First-principles data

Q: What does MEAM (force field) give for wurtzite aluminium nitride (-1.5% strain applied along the [11-20] axis)?
A: The volume is 10.4 Å^3/atom.
Experimentally, unstrained AlN (P63mc) has a volume of 10.43 Å³/atom (diffraction).

Q: What does PBEsol give for ordered Ga<sub>0.8</sub>Al<sub>0.2</sub>N [#166] (fixed Sc<sub>4</sub>AlN<sub>5</sub> cell)?
A: The mean nearest-neighbour distance is 2.190 angstrom and the ⟨d<sub>NN</sub>⟩ (Ga site, 6-fold coordination) is 2.209 angstrom.

Task: estimate the PBEsol result for In2AlAs3 [Imm2] (on the lattice of In2AlP3).
Answer: lowest zone-centre optic mode frequency (negative when imaginary) 40.40 1/cm

Q: What does r2SCAN give for GaAlBN3 [P3m1] (remark: without LO-TO splitting)?
A: The highest optical phonon frequency at Γ is 1091 1/cm.

Task: estimate the PET-OMat-S+D3(BJ) (machine-learned potential) result for wurtzite InSb [P63mc] (remark: without LO-TO splitting).
Answer: highest optical phonon frequency at Γ 171 1/cm
Measurements on InSb (zincblende, F-43m) find a highest zone-centre phonon of 179.6 cm⁻¹ (300 K, polarized micro-Raman).

Task: estimate the LDA result for wurtzite gallium monophosphide [#186] (+0.75% equibiaxial strain in (0001)).
Answer: computed energy band gap 1.14 eV
In experiments on GaP (P63mc), the band gap is 2.19 eV (nanostructure, film, 10 K, photoluminescence excitation).

Task: estimate the r2SCAN result for MgCd<sub>2</sub>S<sub>3</sub> [#186] (at a pressure of 4.5 GPa).
Answer: a-axis length 4.027 angstrom, c lattice constant 19.63 angstrom, ρ<sub>calc</sub> 4.161 g/cm3, mean nearest-neighbour distance 2.444 angstrom, shortest center-to-vertex distance in the S coordination polyhedron 2.395 angstrom and d<sub>max</sub> from S to its first coordination shell 2.498 angstrom

Task: estimate the PBEsol+D3(BJ) result for bismuth oxyselenide (Bi<sub>2</sub>O<sub>2</sub>Se) [#139] (-0.8% strain applied along the [001] axis).
Answer: lowest zone-centre optic mode frequency (negative when imaginary) 77.47 1/cm

Task: estimate the MEAM (force field) result for MnFe2Co2 [Imm2] (-1% uniaxial strain along [100]).
Answer: volume 11.7 Å^3/atom

Task: estimate the PBE+U result for K2Fe4Zn2O7 [P42/mnm].
Answer: a-axis length 10.90 angstrom and c lattice constant 3.597 angstrom

Task: estimate the WC result for CaMnFeP<sub>2</sub> [#119] (+2% equibiaxial strain in (001)).
Answer: volume 14.6 Å^3/atom

Q: What does PBEsol give for InMnO<sub>3</sub> [#194] (fixed InCoO<sub>3</sub> cell)?
A: The net magnetization is 0.74 μB/atom.

Task: estimate the r2SCAN result for ordered PbSe<sub>0.5</sub>Te<sub>0.5</sub> [#6] (-1.5% equibiaxial strain in (010)).
Answer: a-axis length 7.671 angstrom, unit cell dimension b 4.539 angstrom, c lattice constant 10.91 angstrom, ρ<sub>calc</sub> 8.143 g/cm3, mean nearest-neighbour distance 3.106 angstrom and shortest center-to-vertex distance in the Se coordination polyhedron 3.047 angstrom

Task: estimate the LDA result for bcc molybdenum (remark: doubtful).
Answer: Voigt–Reuss–Hill shear modulus 125.3 GPa, VRH Young's modulus 328.8 GPa, elastic stiffness constant C<sub>11</sub> 508.8 GPa, elastic stiffness constant C<sub>12</sub> 184.2 GPa and elastic stiffness constant C<sub>44</sub> 105.2 GPa
Experiment gives Mo (Im-3m) a shear modulus of 120 GPa (polycrystal, arc-cast), a Young's modulus of 324 GPa (bcc), a C11 of 460 GPa (single crystal, 293 K, ultrasonic), a C12 of 176 GPa (single crystal, 293 K, ultrasonic) and a C44 of 110 GPa (single crystal, 293 K, ultrasonic).

Task: estimate the MACE-MPA-0 (machine-learned potential) result for Ac<sub>2</sub>ZnSn [#225] (+1% equibiaxial strain in (001)) (remark: without LO-TO splitting).
Answer: highest optical phonon frequency at Γ 101 1/cm

Q: What does MACE-MPA-0 (machine-learned potential) give for ordered Zr<sub>0.5</sub>Ti<sub>0.5</sub>S<sub>2</sub> [#166]?
A: The volume is 17.3 Å^3/atom.

Task: estimate the PBEsol result for a sheet of HfZrSe6 (+1% biaxial strain in its plane) (remark: doubtful).
Answer: IP 5.27 eV

Task: estimate the MS2 result for TiSiN<sub>2</sub>O [#9] (at a pressure of 8 GPa) (remark: doubtful).
Answer: m<sub>e</sub>* 2.33 m_0

Q: What does PBE give for tetranickel nitride (Ni<sub>4</sub>N) [#221]?
A: The bulk modulus B<sub>0</sub> is 205 GPa.

Task: estimate the PET-OMat-S (machine-learned potential) result for PbZnSSe [#25].
Answer: E<sub>form</sub> -0.48 eV atom⁻¹

Q: What does HSE06@PBE give for h-boron nitride (at a pressure of 1 GPa)?
A: The computed E<sub>g</sub> (direct) is 4.692 eV.
Experiment gives BN (hexagonal (layered), P63/mmc) a smallest direct gap of 6.42 eV (film, 300 K, photocurrent excitation spectroscopy).

Q: What does WC give for mercury(II) sulfide (HgS) [#186] (initial structure: P63mc, variant 2) (remark: doubtful: it includes the strain energy of another functional's geometry)?
A: The total energy with respect to the P63mc structure (form 1) is 0.18 meV/atom.

Q: What does rev-vdW-DF2 give for ordered Ge<sub>0.25</sub>Si<sub>0.75</sub>O<sub>2</sub> [#5] (-1% equibiaxial strain in (001))?
A: The computed E<sub>g</sub> (direct) is 4.776 eV.

Task: estimate the PBEsol+SOC result for Cd<sub>3</sub>CTe [#47] (at a pressure of 2 GPa).
Answer: N(E) within ~0.2 eV of E<sub>F</sub> 0.235 states/eV per atom